Computed values

Zn2PBr, nanosheet
functional: HSE06@PBE
computed band gap: 1.25 eV

zinc(II) oxide
functional: r2SCAN
computed band gap: 1.22 eV
measured: band gap 3.37 eV (wurtzite, bulk)

orthorhombic lithium manganate (Imma, No. 74)
functional: PBEsol
remark: not the ground state
computed band gap: 0.00 eV
measured: LiMn2O4 (Fd-3m): band gap 1.2 eV

CuBiOCl2 (Cmcm)
functional: HSE06
computed band gap: 1.58 eV

cubic aluminium phosphide (Fm-3m, No. 225), on the lattice of AlAs
functional: HSE06
computed band gap: 0.00 eV
measured: unstrained AlP (phase not stated): band gap 2.5 eV (indirect, at low temperature)

4H-tin(IV) sulfide (P63mc, No. 186)
functional: r2SCANh
computed band gap: 1.94 eV
measured: band gap 2.22 eV (4-layer polytype, optical absorption)

rhombohedral HfGe4SiN8 (R3m, No. 160), -1.6% biaxial strain in the (10-10) plane
functional: r2SCAN
computed band gap: 2.45 eV

rhombohedral NaLiNb2O6 (R3, No. 146)
functional: GW (G0W0 from PBE)
computed band gap: 4.74 eV

trigonal ordered Ge0.25Si0.75O2 (P321, No. 150), +1% biaxial strain in the (0001) plane
functional: PBE
computed band gap: 4.50 eV

trigonal SrGaGeH (P3m1, No. 156)
functional: PBEsol
computed band gap: 0.25 eV

hexagonal KCoNiIn9 (P-6m2, No. 187), -2.4% biaxial strain in the (10-10) plane
functional: PBEsol
computed band gap: 0.00 eV

SnTiSi2O8 (Pmmm)
functional: HSE06
computed band gap: 3.00 eV